When a neutral Ga vacancy (4-fold site) in ScInGa2O6 (Cm) (30-atom cell) is calculated with HSE, the calculated widest gap near the Fermi level is 2.541 eV, the calculated gap between filled and empty levels is 2.541 eV, the net spin moment of the cell is 3 μB and the largest spin moment on one atom is 0.845 μB.
When the neutral point defect Bi$_{i}$ in Sr$_4$Bi$_2$O (P2$_1$/m) (periodic cell with 28 atoms) is calculated with HSE, the calculated widest gap near the Fermi level is 0.269 eV, the calculated gap between filled and empty levels is 0.269 eV, the net spin moment of the cell is 1 μB and the largest spin moment on one atom is 0.201 μB.
We ran r²SCAN+D4 on the point defect Se$_{Br}$ in KSrBr$_3$ (R$\bar{3}$) (16.7% Se doping) and found that its calculated widest gap near the Fermi level is 3.243 eV and its calculated gap between filled and empty levels is 1.012 eV.
We ran DD-PBE0 on the point defect Ge$_{B}$ in LiSrBO$_3$ (P2$_1$/c) (1/4 substitution) (remark: doubtful) and found that its calculated widest gap near the Fermi level is 3.775 eV. In the lab, LiSrBO3 (P21/c) shows an optical gap of 5.81 eV (powder, sol-gel phosphor host, Gd-doped samples studied, diffuse reflectance).
We ran B1WC on ordered SnPtS$_{3.5}$Se$_{0.5}$ (Pm) and found that its calculated widest gap near the Fermi level is 1.770 eV and its calculated gap between filled and empty levels is 1.770 eV.
We ran SCAN0 on the point defect As$_{P}$ (site 2 of 3) in tetragonal zinc phosphide (1/16 substitution) and found that its calculated widest gap near the Fermi level is 1.858 eV and its calculated gap between filled and empty levels is 1.858 eV. In the lab, undoped Zn3P2 (tetragonal, P42/nmc) shows a band gap of 1.5 eV (direct).
We ran HSE on S substituting for Sb in Al7P4Sb3 (R3) (1 in 12) and found that its calculated widest gap near the Fermi level is 1.751 eV and its calculated gap between filled and empty levels is 0.000 eV.
We ran HSE on the neutral point defect V$_{Hg}$ in ordered Cd$_{0.25}$Hg$_{0.25}$Zn$_{0.5}$Se (P1) (periodic cell with 32 atoms) (remark: doubtful: the moment doesn't fit the electron count, so bands are partly filled on this k-mesh) and found that its calculated widest gap near the Fermi level is 1.114 eV, its calculated gap between filled and empty levels is 0.000 eV, its net spin moment of the cell is 1.25 μB and its largest spin moment on one atom is 0.234 μB.
We ran HSE on the neutral point defect S$_{Cd}$ (site 3 of 4) in MgCd$_4$ZnS$_6$ (Pm) (periodic cell with 24 atoms) and found that its calculated widest gap near the Fermi level is 2.012 eV and its calculated gap between filled and empty levels is 2.012 eV.
When 2H-gallium(II) sulfide is calculated with DD-RSH-CAM, the calculated widest gap near the Fermi level is 2.730 eV and the calculated gap between filled and empty levels is 2.730 eV. When it is measured, the band gap is 2.5 eV.
We ran HSE on the neutral point defect V$_{N}$ (site 5 of 8) in ordered In$_{0.375}$Al$_{0.625}$N (Cm) (periodic cell with 48 atoms) and found that its calculated widest gap near the Fermi level is 2.632 eV and its calculated gap between filled and empty levels is 0.000 eV.
When P substituting for O in ZnAl2O4 spinel (Fd-3m) (1 in 16) is calculated with DFT-LDA, the calculated widest gap near the Fermi level is 1.582 eV and the calculated gap between filled and empty levels is 0.000 eV.
We ran GGA-PBEsol on the neutral point defect V$_{F}$ (7-fold site) in ordered Ba$_{0.8}$Ca$_{0.2}$F$_2$ (I4/m) (periodic cell with 30 atoms) and found that its calculated widest gap near the Fermi level is 5.477 eV and its calculated gap between filled and empty levels is 0.323 eV.
When the point defect Tc$_{Mn}$ in MnCoO$_4$ (C2/m) (1/6 substitution) is calculated with HISS, the calculated widest gap near the Fermi level is 1.837 eV, the calculated gap between filled and empty levels is 0.758 eV, the net spin moment of the cell is 18 μB and the largest spin moment on one atom is 2.821 μB.
We ran PBE0 on the point defect W$_{Ca}$ in calcium fluoride (CaF$_2$) (Fm$\bar{3}$m) (1/8 substitution) and found that its calculated widest gap near the Fermi level is 4.915 eV, its calculated gap between filled and empty levels is 2.595 eV, its net spin moment of the cell is 4 μB and its largest spin moment on one atom is 2.376 μB. Experiment gives undoped CaF2 (Fm-3m) a band gap of 12.5 eV.
We ran GW (G₀W₀@PBE) on the point defect Sb$_{In}$ in WZ indium(III) phosphide (1/24 substitution) (remark: doubtful) and found that its calculated widest gap near the Fermi level is 0.503 eV. In the lab, InP (P63mc) shows a band gap of 1.42 eV (nanostructure, 300 K, photoluminescence).
We ran HSE on silicon carbide (SiC) (P3m1) and found that its calculated widest gap near the Fermi level is 2.667 eV and its calculated gap between filled and empty levels is 2.667 eV. Experimentally, SiC (hexagonal, P63mc) has a band gap of 2.86 eV (single crystal).
We ran r²SCAN on the neutral point defect Fe$_{La}$ in NaLa$_2$FeO$_6$ (R$\bar{3}$) (periodic cell with 30 atoms) and found that its calculated widest gap near the Fermi level is 1.294 eV and its calculated gap between filled and empty levels is 1.294 eV.
We ran PBEsol+D3(BJ) on a neutral Ge-on-Sn antisite (site 3 of 3) in Sn3GeO8 (Cm) (36-atom cell) and found that its calculated widest gap near the Fermi level is 1.909 eV and its calculated gap between filled and empty levels is 1.909 eV.
When ordered Sn$_6$Ge$_{0.5}$Si$_{0.5}$O$_8$ (P3m1) is calculated with HISS, the calculated widest gap near the Fermi level is 2.870 eV and the calculated gap between filled and empty levels is 2.870 eV.
When the point defect B$_{Ga}$ in hexagonal gallium(III) phosphide (1/18 substitution) is calculated with GGA-PBEsol, the calculated widest gap near the Fermi level is 1.151 eV and the calculated gap between filled and empty levels is 1.151 eV. Experimentally, GaP (wurtzite, P63mc) has a band gap of 2.13 eV (nanostructure, 4 K).
When the point defect I$_{Se}$ in a sheet of ordered GaSe$_{0.5}$S$_{0.5}$ (1/8 substitution) is calculated with HSE, the calculated widest gap near the Fermi level is 1.640 eV, the calculated gap between filled and empty levels is 0.776 eV, the net spin moment of the cell is 1 μB and the largest spin moment on one atom is 0.128 μB.
We ran r²SCAN+D3(BJ)-ATM on the point defect In$_{Pt}$ in Ca$_7$CuPt$_2$O$_{12}$ (C2) (1/4 substitution) and found that its calculated widest gap near the Fermi level is 1.316 eV and its calculated gap between filled and empty levels is 0.469 eV.
When a neutral O interstitial in Pb4Sn3Te7 (P-1) (28-atom cell) is calculated with HSE, the calculated widest gap near the Fermi level is 0.627 eV and the calculated gap between filled and empty levels is 0.000 eV.
When MgCd3S3Se (Pm) is calculated with TM, the calculated widest gap near the Fermi level is 1.409 eV and the calculated gap between filled and empty levels is 1.409 eV.
When triclinic Ag2SbAlS4 (#1) is calculated with GGA-PBEsol, the calculated widest gap near the Fermi level is 1.121 eV and the calculated gap between filled and empty levels is 1.121 eV.
When the point defect Ti$_{Sn}$ in HfSnS$_4$ (C2/m) (1/6 substitution) is calculated with HSE06+D3(BJ), the calculated widest gap near the Fermi level is 1.137 eV and the calculated gap between filled and empty levels is 1.137 eV.
We ran SOGGA11-X on Y2Si2O7 (P21/m) and found that its calculated widest gap near the Fermi level is 9.081 eV and its calculated gap between filled and empty levels is 9.081 eV.
When the point defect Sn$_{Sb}$ (8-fold site) in Cs$_6$AlSb$_3$ (P2$_1$/m) (1/12 substitution) is calculated with SCAN0 (remark: doubtful: the step to a band edge, which was taken from another method's bands, may not hold here), the calculated widest gap near the Fermi level is 1.782 eV and the calculated gap between filled and empty levels is 1.782 eV.
We ran HSE on the point defect Li$_{Cd}$ in copper cadmium germanium selenide (Cu$_2$CdGeSe$_4$) (Pc) (1/4 substitution) and found that its calculated widest gap near the Fermi level is 1.150 eV and its calculated gap between filled and empty levels is 0.000 eV. As measured, undoped Cu2CdGeSe4 (α, stannite type, I-42m) has a band gap of 1.2 eV.
We ran HSE on the neutral point defect Hf$_{i}$ in HfPt$_2$O$_6$ (P$\bar{3}$1m) (periodic cell with 27 atoms) (remark: doubtful) and found that its calculated widest gap near the Fermi level is 0.937 eV.
When the point defect Ba$_{Sr}$ in SrLa$_2$SnO$_6$ (R$\bar{3}$) (1/4 substitution) is calculated with HSE, the calculated widest gap near the Fermi level is 5.184 eV and the calculated gap between filled and empty levels is 5.184 eV.